First-principles data

formula & symmetry & system & experiment & functional & atomic volume [Å3/atom] \\
\hline
Sr$_2$InO$_3$Cl & #129 & - & - & r2SCAN+rVV10 & 17.2 \\
RbLaRu4As4 & P4/mmm & - & - & DFT-r2SCAN & 21.2 \\
Ca$_2$Y$_2$HfSi$_3$O$_{13}$ & #11 & - & - & DFT-r2SCAN & 11.9 \\
Lu2MgS4 & Fd-3m & - & volume 23.44 Å³/atom (diffraction) & DFT-r2SCAN & 23.4 \\
Cs6Ag3Ta2AsTe4S8 & Fddd & - & - & r2SCAN+rVV10 & 34.1 \\
Ge$_6$AsN$_7$ & #159 & - & - & DFT-HSE06 & 13.1 \\
ordered CdTe$_{0.25}$Se$_{0.75}$ & #121 & - & - & DFT-HSE06 & 30.4 \\
GeSi$_{11}$As & #8 & spin polarization neglected & - & DFT-HSE06 & 20.6 \\
Pd2GeIrTe2 & Pnma & - & - & DFT-r2SCAN & 19.8 \\
CsRbSn$_2$P$_2$ & #11 & - & - & DFT-r2SCAN & 34.6 \\
Cu$_3$Ru$_4$O$_{12}$ & #204 & - & - & r2SCAN+U & 10.5 \\
ScSeS & #2 & - & - & DFT-r2SCAN & 21.5 \\